## barium hafnium oxide Ba3Hf2O7 [I4/mmm]
HSE06 results
calculated smallest direct band-gap energy Eg,dir: 5.29 eV

## TlBiP2S6 [P21]
HSE06 results
calculated smallest direct band-gap energy Eg,dir: 2.50 eV
calculated band gap with SOC: 1.70 eV
measured: band gap 1.81 eV (optical)

## rubidium iron telluride RbFeTe2 [I4/mcm]
PBE results
calculated smallest direct band-gap energy Eg,dir: 0.73 eV

## rubidium lanthanum magnesium arsenide RbLaMg4As4 [C2/c]
HSE06 results
calculated smallest direct band-gap energy Eg,dir: 1.74 eV

## barium bismuth actinium oxide Ba2BiAcO6 [Fm-3m]
HSE06 results
calculated smallest direct band-gap energy Eg,dir: 4.06 eV

## Hf3TaON5 [P1]
HSE06 results
calculated smallest direct band-gap energy Eg,dir: 3.50 eV
volumetric mass density: 10.67 g/cm3

## MgBe(SO4)2 [C2]
HSE06 results
calculated smallest direct band-gap energy Eg,dir: 8.14 eV

## iron osmium arsenide FeOsAs4 [P21212]
HSE06 results
calculated smallest direct band-gap energy Eg,dir: 1.38 eV